Simulation summary

Within PBE, rutile molybdenum dioxide is found to have a volume per atom of 11 Å³ per atom. In experiments on it, the volume is 11.02 Å³/atom (diffraction).

hexagonal SiIrGe (P6_3/mmc, no. 194) was studied in PBEsol, where its volume per atom equals 15 Å³ per atom.

Within PBEsol, monoclinic indium gallium oxide (InGa3O6) (Cm, no. 8) (pressurized to 3 GPa) is found to have a volume per atom of 11 Å³ per atom.

rhombohedral hafnium tungsten molybdenum carbide (Hf2WMo2C5) (R-3m, no. 166) (ε_biax = -1% in the (0001) plane) was studied in PET-OMat-S (machine-learned potential), where its volume per atom equals 11 Å³ per atom.

tetragonal Sc-Cu compound ScCu2 (I4/mmm, no. 139) was studied in LDA, where its volume per atom equals 14 Å³ per atom.

Within LDA, cubic germanium disulfide (Pa-3, no. 205) is found to have a volume per atom of 17 Å³ per atom. Experiment gives GeS2 (I-42d) a volume of 22.88 Å³/atom (diffraction).

Within SevenNet-l3i5 (machine-learned potential), monoclinic Cd2Zn2S3Se (Cm, no. 8) is found to have a volume per atom of 24 Å³ per atom.

orthorhombic indium aluminum nitride (In2AlN3) (Imm2, no. 44) was studied in PBEsol, where its volume per atom equals 14 Å³ per atom.

rhombohedral sodium silver bismuth oxide (NaAgBi2O6) (R3, no. 146) (pressurized to 2 GPa) was studied in MACE-MPA-0 (machine-learned potential), where its volume per atom equals 14 Å³ per atom.

Within PBEsol, cubic lithium magnesium fluoride (LiMgF3) (Pm-3m, no. 221) is found to have a volume per atom of 12 Å³ per atom.

cubic RbSrLaWO6 (F-43m, no. 216) was studied in PET-OMat-S (machine-learned potential), where its volume per atom equals 16 Å³ per atom.

Within WC, orthorhombic WMoGeSi3 (Amm2, no. 38) is found to have a volume per atom of 14 Å³ per atom.

Within PBEsol, tetragonal LuGe2TaO6 (P4/mmm, no. 123) is found to have a volume per atom of 14 Å³ per atom.

Within PBE+U, LiCr2Ga3O8 (R3m) is found to have a volume per atom of 11 Å³ per atom.

cubic strontium nickel tungstate (Fm-3m, no. 225) (ε_biax = -1.6% in the (111) plane) was studied in PBEsol, where its volume per atom equals 12 Å³ per atom. As measured, unstrained Sr2NiWO6 (I4/m) has a volume of 12.22 Å³/atom (diffraction).

Within PET-MAD-S 1.6 (machine-learned potential), orthorhombic tantalum niobium nitride (TaNbN2) (Pmm2, no. 25) is found to have a volume per atom of 11 Å³ per atom.